[DFT-HSE06] HfSn3O8 in P2: volume = 12 Å³/atom
[DFT-PBEsol] CdS in P42/mnm: volume = 26 Å³/atom [observed: CdS (F-43m): volume 24.81 Å³/atom (diffraction)]
[rigid-ion Morse (force field)] CaSn3GeO9 in C2 (remark: doubtful: it relaxed to a cell whose proportions differ from the given one's by over 8%): volume = 15 Å³/atom
[HSE06+D3(BJ)] Al2TeSeS3 in Cm: volume = 23 Å³/atom
[r2SCAN+D3(BJ)-ATM] Hf2CN in I41/amd: volume = 12 Å³/atom
[DFT-r2SCAN] Zr2Cu3Ga in Fmmm: volume = 16 Å³/atom
[DFT-HSE06] Sr2Sn2SeS3 in Cm: volume = 28 Å³/atom
[PET-OMAD-S (machine-learned potential)] Sc2Zr3TiNb2C8 in C2/m: volume = 12 Å³/atom
[PET-OMat-S (machine-learned potential)] Sr4Mg2Bi3P in Cm: volume = 34 Å³/atom
[DFT-PBEsol] CoCu2Al4 in C2/m: volume = 13 Å³/atom
[PET-OMAD-S (machine-learned potential)] Pt3B2 in R-3c: volume = 12 Å³/atom
[DFT-HSE06] La2STe2 in Cmc21: volume = 33 Å³/atom
[GAM] LiSnAs in R-3m (remark: doubtful: it relaxed to a cell whose proportions differ from the given one's by over 8%): volume = 26 Å³/atom
[DFT-PBEsol] In4Al2N3AsP2 in R3: volume = 18 Å³/atom
[DFT-r2SCAN] TaPd in P4/nmm: volume = 16 Å³/atom
[DFT-r2SCAN] V2Co5Ni in I4/mmm (remark: doubtful): volume = 11 Å³/atom
[MACE-MPA-0 (machine-learned potential)] Rb2MnHgCl6 in R-3 (remark: not the ground state): volume = 28 Å³/atom
[DFT (LDA)] Zn3SnSe4 in I-42m: volume = 25 Å³/atom
[MACE-MPA-0 (machine-learned potential)] Sb2TaVO8 in Cm: volume = 14 Å³/atom
[DFT-PBEsol] PbSn2S2Se in Cmc21: volume = 26 Å³/atom
[PET-OMAD-S (machine-learned potential)] Pt4CuAgGa2 in Cmmm: volume = 14 Å³/atom
[DFT-PBEsol] MnSn2 in I4/mcm: volume = 19 Å³/atom [observed: volume 19.94 Å³/atom (157 K, diffraction)]
[DFT-PBEsol] Li2MgSnSe3S in Pc: volume = 25 Å³/atom
[MACE-MPA-0 (machine-learned potential)] Sc2NiCu6 in C2/m: volume = 14 Å³/atom
[r2SCAN+SOC] Ta2MoPd in P4/mmm: volume = 17 Å³/atom
[PET-OMAD-S (machine-learned potential)] Sn3SiGe in R3m: volume = 29 Å³/atom
[DFT-PBEsol] Ti3Ir2CoGa2Al in Amm2: volume = 14 Å³/atom
[DFT-PBEsol] orthorhombic ZnGeN2 in Pna21: volume = 11 Å³/atom [observed: volume 11.40 Å³/atom (diffraction)]
[PET-MAD-S 1.6 (machine-learned potential)] Ba2N2At in C2/c: volume = 28 Å³/atom
[DFT-PBEsol] BaCu2Si in P63/mmc: volume = 21 Å³/atom
[DFT-HSE06] Ba2CdB2O6 in C2/m: volume = 14 Å³/atom
[r2SCAN+D3(BJ)] Ag3AuSn2Ti2Te8 in C2: volume = 33 Å³/atom